cubic Cs2Sn2O3 (space group I2_13) by PBE => volume 27.4 Å³ per atom; vs experiment: Cs2Sn2O3 (Pnma): volume 26.63 Å³/atom (diffraction)
orthorhombic LiBeBN2 (space group Cmme) by r²SCAN+rVV10 => volume 9.8 Å³ per atom
tetragonal BaCoSi2O6 (space group I4/mmm) by r²SCAN+rVV10 => volume 13.5 Å³ per atom
tetragonal La2Ce5O10Te2 (space group I4/mmm) by PBE => volume 18.0 Å³ per atom
hexagonal BaV2F6 (space group P6_3/mmc) by r²SCAN+U => volume 15.6 Å³ per atom
CrNi6Sb (space group Fm-3m) by PBE => volume 12.2 Å³ per atom
GdRh2 (space group Fd-3m) by r²SCAN => volume 17.7 Å³ per atom
TlCuZrTe3 (space group Cmcm) by r²SCAN+rVV10 => volume 27.9 Å³ per atom
zinc-blende gallium arsenide (space group F-43m) by PBE => volume 23.7 Å³ per atom; vs experiment: volume 22.59 Å³/atom (diffraction)
Ir9Si (space group P4/m) by r²SCAN => volume 14.0 Å³ per atom
tetragonal Pd2OCl2 (palladium(II) oxychloride) (space group I4_1/amd) by r²SCAN+rVV10 => volume 19.6 Å³ per atom
monoclinic Mn3Br8 (space group C2/m) by r²SCAN+rVV10 => volume 27.0 Å³ per atom
cubic Ca2RhAg (space group Fm-3m) by r²SCAN => volume 21.9 Å³ per atom
monoclinic NiAsP (space group P2/m) by r²SCAN => volume 15.0 Å³ per atom
CsHgI2Br (space group P4/mbm), no spin by r²SCAN+rVV10 => volume 40.7 Å³ per atom
triclinic Al(OH)F2 (space group P1) by r²SCAN => volume 8.8 Å³ per atom